Calculated properties

When CsAuMgTe2 [No. 67] (biaxial ε∥ = +1.5%, (010) plane) is calculated with SevenNet-0 (machine-learned potential), the V/N is 39.3 Å^3/atom.

We ran DFT (r2SCAN) on Ba2Pd3Ga [No. 25] and found that its V/N is 26.4 Å^3/atom.

When BaCoIrO6 [No. 149] is calculated with LAK, the V/N is 14.4 Å^3/atom.

When kesterite Cu2ZnGeS4 [No. 82] is calculated with DFT (r2SCAN), the V/N is 18.5 Å^3/atom.

When Li3SbS4 [No. 215] (biaxial ε∥ = -0.5%, (001) plane) is calculated with DFT (r2SCAN), the V/N is 21.6 Å^3/atom.

We ran MACE-MPA-0 (machine-learned potential) on MgAu2GeS4 [No. 82] and found that its V/N is 22.5 Å^3/atom.

When Ni3Si [No. 221] is calculated with DFT (LDA), the V/N is 10.1 Å^3/atom.

We ran DFT (r2SCAN) on CaYPt2 [C2] and found that its V/N is 22.4 Å^3/atom.

When MgSe [No. 136] is calculated with DFT (LDA), the V/N is 27.1 Å^3/atom.

We ran DFT (r2SCAN) on In2TaAsO8 [No. 65] and found that its V/N is 11.6 Å^3/atom.

We ran hybrid DFT (HSE06) on LaGa2 [I41/amd] and found that its V/N is 23.9 Å^3/atom. As measured, LaGa2 (P6/mmm) has a volume of 23.79 Å³/atom (diffraction).

When AuAl [No. 129] is calculated with SG4, the V/N is 16.4 Å^3/atom.

We ran DFT (PBEsol) on Cs2PoBrCl5 [I4mm] and found that its V/N is 33.2 Å^3/atom.

When ZrPt2S2Te4 [No. 156] is calculated with r2SCAN+rVV10, the V/N is 24.2 Å^3/atom.

When SrRu2GeAs [I4mm] is calculated with DFT (r2SCAN), the V/N is 19.2 Å^3/atom.

When Y3AgAl5 [No. 189] is calculated with PET-MAD-S 1.6 (machine-learned potential), the V/N is 21.1 Å^3/atom.

We ran DFT (PBEsol) on Cd3S2Te [No. 186] and found that its V/N is 27.6 Å^3/atom.

When InGa4Sb5 [R3m] (at 4.5 GPa) is calculated with DFT (PBEsol), the V/N is 27.5 Å^3/atom.

When Pt9Al2Sn [No. 164] is calculated with HISS, the V/N is 15.0 Å^3/atom.

We ran hybrid DFT (HSE06) on Mo [No. 66] and found that its V/N is 15.8 Å^3/atom. Experimentally, Mo (Im-3m) has a volume of 15.57 Å³/atom (diffraction).

When LaYGeMoO8 [No. 82] is calculated with LC-ωPBE, the V/N is 12.7 Å^3/atom.

We ran PET-OMAD-S (machine-learned potential) on In5P4Sb [No. 119] (biaxial ε∥ = -1%, (001) plane) and found that its V/N is 26.8 Å^3/atom.

We ran r2SCANh on hexagonal Mg3BN3 (biaxial ε∥ = +0.75%, (0001) plane) and found that its V/N is 12.4 Å^3/atom. When unstrained Mg3BN3 (P63/mmc) is measured, the volume is 12.46 Å³/atom (diffraction).

We ran hybrid DFT (HSE06) on HfNb2Ru3N6 [No. 149] and found that its V/N is 10.2 Å^3/atom.